Calculated properties

Q: What does r²SCAN+rVV10 give for a monoclinic TiO(001)/orthorhombic BiTaO<sub>4</sub>(010) junction (remark: this method failed a lab check: work of separation)?
A: The work of separation per unit area is 1.91 J/m^2.

Measurements on SrPo (Fm-3m) find a volume of 39.23 Å³/atom (diffraction).
Q: What does r2SCAN give for SrPo [Fm-3m]?
A: The cell volume per atom is 40 A^3/atom.

Task: estimate the r²SCAN+rVV10 result for an orthorhombic perovskite NaMgF<sub>3</sub>(101)/monoclinic BiVO<sub>4</sub>(010) junction.
Answer: work of separation per unit area 1.08 J/m^2, shortest interfacial contact distance 2.10 Å and interfacial dipole energy -0.226 eV

Q: What does r²SCAN+rVV10 give for P-3m1 Ti2O(0001) on Im-3m W(111)?
A: The work of separation per unit area is 5.02 J/m^2, the shortest interfacial contact distance is 2.42 Å and the junction contact potential is 0.484 eV.

Q: What does r²SCAN+rVV10 with HSE06 band edges give for rhombohedral Ga<sub>2</sub>O<sub>3</sub>(0001) covered by cubic GaSb(111)B, lattice match 2?
A: The valence band offset E<sub>v</sub>(GaSb) − E<sub>v</sub>(Ga<sub>2</sub>O<sub>3</sub>) is 3.24 eV and the conduction band offset E<sub>c</sub>(GaSb) − E<sub>c</sub>(Ga<sub>2</sub>O<sub>3</sub>) is -0.778 eV.

Task: estimate the HSE06 + SOC result for Al0.5625Ga0.4375P/Al0.375Ga0.625P on AlP(110).
Answer: conduction band offset E<sub>c</sub>(Al<sub>0.375</sub>Ga<sub>0.625</sub>P) − E<sub>c</sub>(Al<sub>0.5625</sub>Ga<sub>0.4375</sub>P) 0.108 eV, valence band offset E<sub>v</sub>(Al<sub>0.5625</sub>Ga<sub>0.4375</sub>P) − E<sub>v</sub>(Al<sub>0.375</sub>Ga<sub>0.625</sub>P) -0.116 eV, calculated energy gap of Al<sub>0.5625</sub>Ga<sub>0.4375</sub>P 2.23 eV and calculated energy gap of Al<sub>0.375</sub>Ga<sub>0.625</sub>P 2.23 eV

Q: What does r²SCAN+rVV10 give for a body-centered cubic Mo(111)/rhombohedral B(10-11) junction, lattice match 2?
A: The shortest interfacial contact distance is 2.12 Å and the interfacial dipole energy is -0.307 eV.

Q: What does r²SCAN+rVV10 give for R-3m Ba3Nb2O8(01-12) on Pm-3m SrTiO3(100)?
A: The work of separation per unit area is 1.26 J/m^2, the shortest interfacial contact distance is 1.91 Å and the interfacial dipole energy is -0.814 eV.

Task: estimate the r²SCAN+rVV10 with HSE06 band edges result for F-43m ZnTe(110) on P42/nmc HfO2(100).
Answer: valence band offset E<sub>v</sub>(ZnTe) − E<sub>v</sub>(HfO<sub>2</sub>) 2.89 eV and conduction band offset E<sub>c</sub>(ZnTe) − E<sub>c</sub>(HfO<sub>2</sub>) -1.38 eV

Q: What does r²SCAN+rVV10 with HSE06 band edges give for a film of BaSnF6(11-20) on cubic C(100), coincidence cell 2?
A: The valence band offset E<sub>v</sub>(BaSnF<sub>6</sub>) − E<sub>v</sub>(C) is -4.46 eV and the conduction band offset E<sub>c</sub>(BaSnF<sub>6</sub>) − E<sub>c</sub>(C) is -2.01 eV.

Q: What does r²SCAN+rVV10 give for a cubic TmAu(110)/trigonal BaMg<sub>2</sub>Sb<sub>2</sub>(10-11) junction (remark: this method failed a lab check: work of separation)?
A: The work of separation per unit area is 1.04 J/m^2.

Q: What does r²SCAN+rVV10 give for a cubic Pd<sub>3</sub>Sn(111)/hexagonal Zr(0001) junction?
A: The work of separation per unit area is 3.82 J/m^2, the shortest interfacial contact distance is 2.62 Å and the junction contact potential is 0.373 eV.